Computed values

## KAlTe2 (space group C2)
PBEsol results
lowest optical phonon at the zone centre (negative if imaginary): 27.95 cm⁻¹
mean electronic relative permittivity: 4.410
long-wavelength refractive index (mean over directions): 2.100

## Co2NbRh (space group P4/mmm, no. 123)
PBEsol results
elastic Debye temperature: 539.3 K

## orthorhombic bismuth trisulfide, under biaxial strain of +1.5% in the (100) plane
rVV10 results
volume: 26.4 Å³ per atom
lab value: unstrained Bi2S3 (Pnma): volume = 25.35 Å³/atom (diffraction)

## Hg2MgS4Zn (space group I-42m, no. 121)
HISS results
volume: 23.1 Å³ per atom

## CHf2N3Zr2 (space group Cmmm, no. 65)
PBEsol results
density of states within about 0.2 eV of the Fermi level: 0.257 states/eV per atom
shear modulus (Hill average): 175.4 GPa
Young's modulus (Hill average): 432.1 GPa
Poisson's ratio (Hill average): 0.231
longitudinal speed of sound in a polycrystal: 6.941 km/s
transverse speed of sound in a polycrystal: 4.104 km/s

## rock-salt aluminium arsenide (space group Fm-3m, no. 225)
r2SCAN+D3(BJ) results
volume: 17.9 Å³ per atom
lab value: AlAs (F-43m): volume = 22.67 Å³/atom (diffraction)

## CuAl3P2Se2 (space group P-4m2)
PBEsol results
bulk modulus: 79 GPa

## BaGaMg (space group P4/nmm, no. 129), cell parameters taken from BaMgSi
PBEsol results
resistivity times mean free path, ρλ (along c): 63.26 10⁻¹⁶ Ω m²

## As2BaCa8P4 (space group P1, no. 1)
PBEsol results
formation energy: -1.13 eV per atom

## As2TiZr (space group R-3m, no. 166)
HSE06 results
density of states within about 0.2 eV of the Fermi level: 0.540 states/eV per atom
mean Fermi velocity: 5.149 10⁵ m/s

## NiTaTi2 (space group P4/mmm, no. 123)
OFR2 results
density of states within about 0.2 eV of the Fermi level: 0.853 states/eV per atom
mean Fermi velocity: 2.567 10⁵ m/s

## Ba4SeTe3 (space group Pmmm, no. 47)
r2SCAN+D4 results
computed band gap: 1.99 eV

## AuBr3Fr4 (space group Cmmm, no. 65)
r2SCAN+SOC results
volume: 51.2 Å³ per atom

## F6SrZn2 (space group C2/m, no. 12), under biaxial strain of +2.4% in the (001) plane
HSE06 results
computed smallest direct gap: 7.164 eV

## Al4CuNiRh6 (space group I4/mmm, no. 139)
AM05 results
density of states within about 0.4 eV of the Fermi level: 0.741 states/eV per atom
spin polarisation near the Fermi level: -27.92 %
largest spin moment on one atom: 0.865 μB

## MnPd2Ga (space group Fm-3m)
r²SCAN results
volume: 14.6 Å³ per atom